Simulation summary

ZnSiSe3 (space group Cm), at 2 gigapascals / rVV10 / longest distance from Si to its first shell of neighbours 2.527 Å / change in volume -6.533 %
TaMoSe4 (space group P-6m2), +2% biaxial strain in the (0001) plane / PBE+D3(BJ) / lowest optical phonon at the zone centre (negative if imaginary) 29.31 cm⁻¹
BaZrS3 (space group Pnma), on the lattice of BaZrSe3 / HSE06 / calculated smallest direct gap 1.835 eV; vs measured: unstrained BaZrS3 (distorted perovskite, Pnma): band gap 1.83 eV (powder, diffuse reflectance and transmittance)
TiNb3 (space group P2/m) / MACE-MPA-0 (machine-learned potential) / bulk modulus 137 GPa
HT-lithium cobaltate, (0001) biaxial strain, ε = +3% / PBEsol+U / mean electronic relative permittivity 6.176 / long-wavelength refractive index (mean over directions) 2.485
wurtzite SiGe (space group P63mc), -4.5% uniaxial strain along [11-20], other dimensions held / GFN1-xTB (tight binding) / energy relative to the unstrained cell 21.69 meV/atom / uniaxial stress, positive in tension -6.982 GPa
SnGeSi2O8 (space group Imm2), (010) biaxial strain, ε = -1% / PBEsol / calculated band gap 2.89 eV
Mg6SeSTe4 (space group P3) / SevenNet-l3i5 (machine-learned potential) / elastic constant C44 13.02 GPa / Poisson's ratio (Hill average) 0.324 / longitudinal speed of sound in a polycrystal 3.979 km/s / transverse speed of sound in a polycrystal 2.031 km/s / elastic Debye temperature 215.5 K
CsCl-type LiPb / r2SCAN+D3(BJ) / volume 21.5 Å³ per atom; vs measured: volume 21.84 Å³/atom (diffraction)
LuTiSeO6 (space group P312) / r²SCAN / density of states within about 0.2 eV of the Fermi level 0.500 states/eV per atom
ordered Sc0.5Al0.5N (space group P3m1) / GW (G0W0 from PBE) / calculated band gap 4.51 eV
Ga7CCl12 (space group R-3), at 8 gigapascals / LDA / volume 17.2 Å³ per atom
tetragonal barium titanium oxide / LAK / energy relative to the Amm2 structure 0.89 meV/atom
Rb2AgTaS4 (space group Fddd), on the lattice of Cs2AgTaS4 / PBEsol / hole mass (harmonic mean over directions) 1.572 m_e
Ta5WN3 (space group Cm), (100) biaxial strain, ε = -3% / r²SCAN / lattice constant a 5.399 Å / lattice constant b 8.835 Å / lattice constant c 4.788 Å / density 16.44 g/cm³ / mean distance to the nearest neighbour 2.099 Å / shortest distance from N to its first shell of neighbours 2.089 Å
MoSSe (space group Cm) / HSE06@PBE / calculated smallest direct gap 1.606 eV
Al4TeSeP2 (space group Fmm2), at 1.5 gigapascals / PET-OMat-S (machine-learned potential) / volume 21.1 Å³ per atom
CoMnFeS4 (space group Imma) / MACE-MPA-0 (machine-learned potential) (remark: not the ground state; without LO-TO splitting) / highest zone-center phonon 335 cm⁻¹
WMo3SSe7, two-dimensional crystal, isotropic in-plane strain of -1% / r²SCAN / hole mass (harmonic mean over directions) 0.566 m_e / energy relative to the unstrained cell 3.256 meV/atom / mean in-plane stress, positive in tension -1.578 N/m
ordered Ge0.5Si0.5O2 (space group C222_1) / MACE-MPA-0 (machine-learned potential) / volume 15.7 Å³ per atom
InAlPSb (space group Pmm2) / PBE / formation energy -0.21 eV per atom
cubic rubidium cadmium trifluoride (space group Pm-3m), under +0.75% shear between [001] and [110] / PBE / mean electronic relative permittivity 2.427 / long-wavelength refractive index (mean over directions) 1.558
NaAlHf2O6 (space group P4/mmm) / SCAN / calculated smallest direct gap 0.748 eV
Sr2ZrSnO6 (space group I4/m), (001) biaxial strain, ε = +2.25% / rSCAN (remark: doubtful) / hole mass (harmonic mean over directions) 2.079 m_e